Computed values

Formula & Space group & Functional & V/N [Å³ per atom] & observed \\
\hline
Ni2Th7N5 & Cmmm & r²SCAN & 18.3 & - \\
Mo$_{9}$Ge & #88 & r²SCAN & 15.5 & - \\
WMnCo2 & P21/m & r²SCAN & 12.5 & - \\
AlTi$_{2}$N MAX phase & - & HSE & 12.9 & - \\
SrC2 & Cmcm & r²SCAN & 16.6 & SrC2 (I4/mmm): volume 19.09 Å³/atom (diffraction) \\
La$_{6}$O$_{10}$ & #12 & r²SCAN & 16.3 & - \\
Bi$_{2}$Ta$_{2}$O & #139 & r2SCAN+rVV10 & 21.7 & - \\
Ba2GeSiP4 & P21/m & r²SCAN & 25.2 & - \\